formula, symmetry, measured, functional, V/N [A^3/atom]
monoclinic Al₂O₃ (aluminum oxide), "P2₁/c, no. 14", Al2O3 (R-3c): volume 8.47 Å³/atom (diffraction), DFT-PBEsol, 9.6